DFT results

## ordered Zr₀.₆Ti₀.₄N (C2/m)
MACE-MPA-0 (machine-learned potential) results
bulk elastic modulus: 248 GPa

## MgInCH (P4/mmm)
SevenNet-l3i5 (machine-learned potential) results
bulk elastic modulus: 70 GPa

## TiLi₂F₆ (P4₂/mnm)
PET-OMat-S+D3(BJ) (machine-learned potential) results
bulk elastic modulus: 56 GPa

## ordered GaAl₀.₅In₀.₅O₃ (R3)
GGA-PBE results
bulk elastic modulus: 185 GPa

## TiO₂ (Pbcn), at the lattice parameters of GeO₂
GGA-PBEsol results
bulk elastic modulus: 312 GPa
experimental value: unstrained TiO2 (Pbcn): bulk modulus = 206 GPa (quasi-hydrostatic compression in a laser-heated diamond anvil cell)

## CuNiPt (P3m1)
EAM (force field) results
bulk elastic modulus: 165 GPa

## AlGaInN₃ (Cm)
SevenNet-0 (machine-learned potential) results
bulk elastic modulus: 165 GPa

## ScCuRbN₂ (P4̄m2)
PET-OMat-S (machine-learned potential) results
bulk elastic modulus: 53 GPa

## HfAl2 (Fd-3m)
PET-OMat-S (machine-learned potential) results
bulk elastic modulus: 119 GPa

## PbGe11 (P3m1)
r²SCAN results
bulk elastic modulus: 64 GPa

## AlTlTe₂ (I4/mcm)
GGA-PBEsol results
bulk elastic modulus: 29 GPa

## WC-type VN (P-6m2)
PET-OMat-S (machine-learned potential) results
bulk elastic modulus: 348 GPa
experimental value: VN (B1, Fm-3m): bulk modulus = 268 GPa (film on MgO substrate)

## Zr₂WHfSi₄ (Pm)
PET-OMat-S (machine-learned potential) results
bulk elastic modulus: 158 GPa

## CdLi (Fd3̄m), at the lattice parameters of LiAl
GGA-PBEsol results
bulk elastic modulus: 76 GPa

## Mg₃Pb₂As₂O₂ (I4/mmm)
WC results
bulk elastic modulus: 67 GPa

## Zn₂Cd₃CaO₆ (P3m1)
MACE-MPA-0 (machine-learned potential) results
bulk elastic modulus: 92 GPa

## PtCu3 (Pm-3m), on the lattice of PtNi3
MACE-MPA-0 (machine-learned potential) results
bulk elastic modulus: 217 GPa

## B₂S₂Te (I4₁md)
PET-MAD-S 1.6 (machine-learned potential) results
bulk elastic modulus: 72 GPa

## ordered TlBr₀.₅I₀.₅ (P4/mmm)
GGA-PBEsol results
bulk elastic modulus: 19 GPa

## AgCuCl₂ (P4/mmm)
PET-MAD-S 1.6 (machine-learned potential) results
bulk elastic modulus: 53 GPa

## Mn₂PBr (R3̄m)
SevenNet-0 (machine-learned potential) results
remark: not the ground state
bulk elastic modulus: 62 GPa

## CdCsAs₃O₆ (R3)
MACE-MPA-0+D3(BJ) (machine-learned potential) results
bulk elastic modulus: 21 GPa

## Pd2Ni2SiGe3 (Pm)
MACE-MPA-0 (machine-learned potential) results
bulk elastic modulus: 120 GPa

## Sn4ZnSe5 (I4/mmm)
PET-OMAD-S (machine-learned potential) results
bulk elastic modulus: 47 GPa